Calculated properties

Sn2CO2 (I-4m2) | r2SCAN+D3(BJ) | computed smallest direct gap: 0.570 eV
iron monoboride (Cmcm, no. 63) | WC | density of states within about 0.2 eV of the Fermi level: 0.790 states/eV per atom | mean Fermi velocity: 2.745 10⁵ m/s | spin polarisation near the Fermi level: -45.10 % | largest spin moment on one atom: 1.367 μB [experiment: FeB (Pnma): ordered moment = 1.1 μB (for Fe, 4 K, magnetisation)]
InB7N8 (Cmm2), at 2 GPa | DFT-LDA (remark: doubtful) | hole mass (harmonic mean over directions): 0.701 m_e
AsGaInSb (Cm, no. 8), (010) biaxial strain, ε = +2% | DFT (PBE) | volume: 31 Å³ per atom
O6Sr2TiZr (Amm2, no. 38) | MACE-MPA-0 (machine-learned potential) | bulk modulus: 123 GPa
AlGaIn4N6 (Cm, no. 8), -2.4% uniaxial strain parallel to [100] | HSE06@PBE | computed smallest direct gap: 1.566 eV
fcc indium | DFT (PBE) | Poisson's ratio (Hill average): 0.458 [experiment: In (face-centered tetragonal, I4/mmm): Poisson's ratio = 0.46]
wurtzite aluminum nitride | hybrid DFT (HSE06) | computed band gap: 5.5 eV [experiment: band gap = 6.02 eV (298 K, direct)]